Simulation summary

## tetragonal silicon disulfide
PET-MAD-S 1.6 (machine-learned potential) results
cell volume per atom: 22.4 Å³/atom
measured: volume 21.34 Å³/atom (diffraction)

## Fe2PCl, ultrathin sheet
DFT (PBEsol) results
near-Fermi-level density of states (DOS, window half-width ≈ 0.4 eV): 0.732 states/eV per atom
spin polarization near the Fermi level: -9.37 %

## TiGeSi (Fdd2), (010) facet, 6.5-Å-thick slab
DFT (PBEsol) results
near-Fermi-level density of states (DOS, window half-width ≈ 0.2 eV): 0.991 states/eV per atom

## SiGe (Iba2), (100) facet, slab thickness 10.2 Å, H-passivated
DFT (r2SCAN) results
ionization potential (IP): 4.30 eV

## K2ReI4Cl2 (I4/mmm)
DFT (r2SCAN) results
largest on-site spin moment: 2.528 Bohr magnetons

## Al2GaInO6 (Cm), Sn_In, 1/4 substitution
r²SCAN+rVV10 results
remark: doubtful: it includes the strain energy of another functional's geometry
substitutional energy: 1.93 eV

## ZnMgCs2F6 (Fm-3m), Sb_Zn, 1/4 substitution
DFT (LDA) results
calculated widest gap in the density of states around E_F: 4.740 eV
calculated HOMO-LUMO energy gap ΔE_HL: 0.000 eV

## CoFe2Al2 (C2/m)
MACE-MPA-0 (machine-learned potential) results
cell volume per atom: 12.2 Å³/atom

## Ta2CN (Imm2)
SCAN results
near-Fermi-level density of states (DOS, window half-width ≈ 0.4 eV): 0.463 states/eV per atom

## Mo5W2 (C2/m), (001) facet, 10.3-Å-thick slab
DFT (r2SCAN) results
remark: doubtful: it includes the strain energy of another functional's geometry
γ_surf: 3.55 J/m2

## HfY2O5 (Cmcm), (001) facet, 10.9-Å-thick slab
DFT (PBE) results
nearest-neighbor distance averaged over all atoms: 2.097 Å
slab thickness between the outermost nuclei: 8.945 Å
shortest nearest-neighbor distance: 1.964 Å

## Ge8SSe5Te2 (Pm)
HSE06@PBE results
calculated E_g: 0.82 eV

## Janus PtSSe (P3m1), sheet, 1 layer
DFT (PBEsol) results
calculated direct gap E_g,dir: 1.611 eV

## ZnMg3S2O2 (Cmmm)
DFT (PBEsol) results
compression modulus: 97 GPa

## epsilon-indium monoselenide (P-6m2), ultrathin sheet, 1 monolayer
PET-OMAD-S+D3(BJ) (machine-learned potential) results
cleavage energy E_cl: 0.50 J/m2

## LiAg2 (P-3m1), (0001) surface, 20.5 Å film
DFT (PBE) results
γ_surf: 0.56 J/m2

## L11 CuNi, (10-10) facet, 5.7-Å-thick slab
DFT (PBE) results
calculated E_g: 0.00 eV

## Ti3HfN4 (C2/m)
GFN1-xTB (tight binding) results
cell volume per atom: 9.4 Å³/atom

## MgHgS2 (R3m)
DFT (PBE) results
calculated widest gap in the density of states around E_F: 0.730 eV
calculated HOMO-LUMO energy gap ΔE_HL: 0.730 eV

## InLa6Mg (Cm), (010) facet, 5.6-Å-thick slab
DFT (PBE) results
nearest-neighbor distance averaged over all atoms: 3.404 Å
slab thickness between the outermost nuclei: 3.728 Å
shortest nearest-neighbor distance: 3.328 Å

## ZrHf3O8 (I-42m), Cu_Hf (site 1 of 2), 1/6 substitution
LDA+U results
calculated widest gap in the density of states around E_F: 3.476 eV
calculated HOMO-LUMO energy gap ΔE_HL: 0.212 eV

## tetragonal copper(I) tetraiodomercurate(II), (101) facet, 5.4-Å-thick slab
MACE-MPA-0 (machine-learned potential) results
γ_surf: 0.06 J/m2

## Ge5SSeTe3 (Cm), (010) facet, 4.1-Å-thick slab
SevenNet-l3i5 (machine-learned potential) results
γ_surf: 0.17 J/m2

## NaKSb2O6 (R3)
HSE06@PBE results
calculated E_g: 4.54 eV

## PbSiC2 (R3m), (11-20) surface, 8.5 Å film
DFT (PBE) results
nearest-neighbor distance averaged over all atoms: 1.958 Å
slab thickness between the outermost nuclei: 8.143 Å
shortest nearest-neighbor distance: 1.790 Å

## hexagonal gadolinium oxide, (0001) facet, 11.7-Å-thick slab
DFT (r2SCAN) results
largest on-site spin moment: 6.835 Bohr magnetons

## cerium arsenide (Fm-3m), V_Ce (q = 0), As-rich case, periodic cell with 32 atoms
DFT (r2SCAN) results
remark: doubtful: it includes the strain energy of another functional's geometry
defect formation enthalpy ΔH_f: 1.69 eV

## Ga2TeS, ultrathin sheet
hybrid DFT (HSE06) results
electron affinity: 3.47 eV

## Al2NP (R3m), (11-20) surface, 6.9 Å film
DFT (PBE) results
calculated E_g: 1.38 eV

## WSiC2 (P63mc), (11-20) surface, 6.2 Å film
DFT (PBEsol) results
calculated E_g: 0.00 eV

## zinc-blende AlP (F-43m), (110) surface, 9.7 Å film
DFT (LDA) results
electron affinity: 4.84 eV

## YMoSe3 (P3m1), sheet, 1 layer
PBE+D3(BJ) results
magnetic moment: 0.24 Bohr magnetons per atom